crystal & space group & experiment & functional & result \\
\hline
MnFe$_2$Ni & P4/mmm & - & PET-OMat-S (machine-learned potential) & elastic constant C44 135.6 GPa; Poisson's ratio (Hill average) 0.245; longitudinal speed of sound in a polycrystal 5.472 km/s; transverse speed of sound in a polycrystal 3.179 km/s; elastic Debye temperature 471.2 K \\
Hf$_3$Nb$_2$C$_5$ & R$\bar{3}$m & - & PET-OMAD-S (machine-learned potential) & elastic constant C44 194.4 GPa; Poisson's ratio (Hill average) 0.233 \\
NaScPd$_2$ & P4/mmm & - & PET-OMAD-S (machine-learned potential) & elastic constant C44 29.69 GPa; Poisson's ratio (Hill average) 0.306; longitudinal speed of sound in a polycrystal 3.494 km/s; transverse speed of sound in a polycrystal 1.847 km/s; elastic Debye temperature 233.1 K \\
La$_3$ScGe$_3$ & P$\bar{6}$m2 & - & PBE & elastic constant C44 38.67 GPa; Poisson's ratio (Hill average) 0.294; longitudinal speed of sound in a polycrystal 4.039 km/s; transverse speed of sound in a polycrystal 2.183 km/s; elastic Debye temperature 236.4 K \\
GeBi2Te4 & R3m & - & LDA & elastic constant C44 37.44 GPa; Poisson's ratio (Hill average) 0.236 \\
Y$_4$As$_2$S$_3$ & P$\bar{6}$m2 & - & LDA & elastic constant C44 30.79 GPa; highest zone-centre vibration of the computed cell 375.8 cm⁻¹; Poisson's ratio (Hill average) 0.304; longitudinal speed of sound in a polycrystal 5.042 km/s; transverse speed of sound in a polycrystal 2.676 km/s; elastic Debye temperature 308.6 K \\
ordered Hf$_{0.5}$Zr$_{0.5}$GeO$_4$ & P422 & - & MACE-MPA-0 (machine-learned potential) & elastic constant C44 59.59 GPa; highest zone-centre vibration of the computed cell 744.7 cm⁻¹; Poisson's ratio (Hill average) 0.349; longitudinal speed of sound in a polycrystal 6.743 km/s; transverse speed of sound in a polycrystal 3.248 km/s; elastic Debye temperature 495.4 K \\
GeBi$_2$S$_2$Te$_2$ & R3m & - & LDA & elastic constant C44 37.53 GPa; Poisson's ratio (Hill average) 0.238 \\
Ca$_2$TiMnO$_6$ & P4/mmm & - & SevenNet-l3i5+D3(BJ) (machine-learned potential) & elastic constant C44 89.43 GPa; highest zone-centre vibration of the computed cell 820.8 cm⁻¹ \\
ordered Mg$_{0.5}$Cd$_{0.5}$SnO$_3$ & R3 & - & MACE-MPA-0 (machine-learned potential) & elastic constant C44 42.43 GPa \\
ordered In$_{0.6}$Ga$_{0.4}$As$_{0.2}$Sb$_{0.8}$ & R3m & - & PBE & elastic constant C44 20.00 GPa \\
Co$_3$Cu & P$\bar{6}$m2 & - & EAM (force field) & elastic constant C44 57.18 GPa \\
tetragonal sodium gallium telluride NaGaTe2 & I4/mcm & - & PET-MAD-S 1.6 (machine-learned potential) & elastic constant C44 12.00 GPa; Poisson's ratio (Hill average) 0.312 \\
TiSiC2 & R3m & - & PET-MAD-S 1.6+D3(BJ) (machine-learned potential) & elastic constant C44 66.14 GPa; Poisson's ratio (Hill average) 0.272 \\
FeCoNi & I4mm & FeCoNi (alloy, Fm-3m): Poisson's ratio 0.34 (isotropic average from single-crystal sound velocities) & PET-OMat-S (machine-learned potential) & elastic constant C44 84.08 GPa; Poisson's ratio (Hill average) 0.351; longitudinal speed of sound in a polycrystal 5.348 km/s; transverse speed of sound in a polycrystal 2.566 km/s; elastic Debye temperature 384.8 K \\
ordered Sn$_2$Si$_{0.5}$Ge$_{0.5}$C$_2$ & I$\bar{4}$ & - & PET-OMat-S+D3(BJ) (machine-learned potential) & elastic constant C44 99.22 GPa; highest zone-centre vibration of the computed cell 678.8 cm⁻¹; energy of mixing from Si5C4Ge and Sn5C4Ge in the I-4 structure 17.85 meV/atom \\
ordered In$_{0.5}$Al$_{0.5}$Sb & I$\bar{4}$2d & - & PBE+D3(BJ) & elastic constant C44 32.39 GPa; Poisson's ratio (Hill average) 0.278; Vickers hardness (empirical estimate) 3.769 GPa; longitudinal speed of sound in a polycrystal 4.035 km/s; transverse speed of sound in a polycrystal 2.236 km/s; elastic Debye temperature 233.5 K \\
ordered CdS$_{0.5}$Te$_{0.125}$Se$_{0.375}$ & P3m1 & - & PET-OMAD-S (machine-learned potential) & elastic constant C44 12.95 GPa; highest zone-centre vibration of the computed cell 270.3 cm⁻¹; energy of mixing from Cd2SSe and Cd2STe in the P3m1 structure 1.505 meV/atom; Poisson's ratio (Hill average) 0.371; longitudinal speed of sound in a polycrystal 3.698 km/s; transverse speed of sound in a polycrystal 1.676 km/s \\
TiBiAl$_2$O$_6$ & R3 & - & MACE-MPA-0 (machine-learned potential) & elastic constant C44 54.71 GPa; highest zone-centre vibration of the computed cell 682.6 cm⁻¹ \\
ordered LiMg$_{0.75}$Cd$_{0.25}$ & R$\bar{3}$m & - & PET-MAD-S 1.6 (machine-learned potential) & elastic constant C44 12.00 GPa; Poisson's ratio (Hill average) 0.292 \\
ordered W$_{0.5}$Mo$_{0.5}$N & P3m1 & - & PET-MAD-S 1.6 (machine-learned potential) & elastic constant C44 168.0 GPa \\
Fe$_2$CoNi & P4/mmm & - & PET-OMat-S (machine-learned potential) & elastic constant C44 96.17 GPa; Poisson's ratio (Hill average) 0.333 \\
GaAlO$_3$ & R32 & - & SevenNet-l3i5+D3(BJ) (machine-learned potential) & elastic constant C44 99.04 GPa; Poisson's ratio (Hill average) 0.282; longitudinal speed of sound in a polycrystal 8.432 km/s; transverse speed of sound in a polycrystal 4.647 km/s; elastic Debye temperature 735.3 K \\
CoCuAl$_2$ & P4/mmm & - & PET-OMat-S (machine-learned potential) & elastic constant C44 111.3 GPa; Poisson's ratio (Hill average) 0.296; longitudinal speed of sound in a polycrystal 6.230 km/s; transverse speed of sound in a polycrystal 3.355 km/s; elastic Debye temperature 481.3 K \\